[vdW-DF-cx] AuCd3 (Pm-3m, No. 221), +0.8% biaxial strain in the (001) plane: density of states within about 0.2 eV of the Fermi energy = 0.288 states/eV per atom
[PBE] ZrTiTa2Si2 (Amm2), at 6 GPa: density of states within about 0.2 eV of the Fermi energy = 0.818 states/eV per atom
[SCAN] K2TlGaBr6 (Fm-3m, No. 225): theoretical band gap = 1.50 eV
[LDA] NbTiSi4 (C2/m, No. 12): ΔEf = -0.57 eV atom⁻¹
[PBE+U] EuZn3Si3 (P63/mmc, No. 194): maximum spin magnetic moment on a single atom = 6.720 μB
[r2SCAN] B3 AgBr, +1.5% biaxial strain in the (001) plane: atomic volume = 30.4 Å^3/atom [measured: unstrained AgBr (Fm-3m): volume 24.07 Å³/atom (diffraction)]
[PBEsol] Cs2S3 (Cmc21), +2% biaxial strain in the (010) plane: E_strain = 0.855 meV/atom, mean in-plane stress σ∥ (positive = tensile) = 0.281 GPa
[PBE+D4] Ba4P2FCl (C2/m, No. 12), +0.5% biaxial strain in the (010) plane: E_strain = 0.275 meV/atom, mean in-plane stress σ∥ (positive = tensile) = 0.263 GPa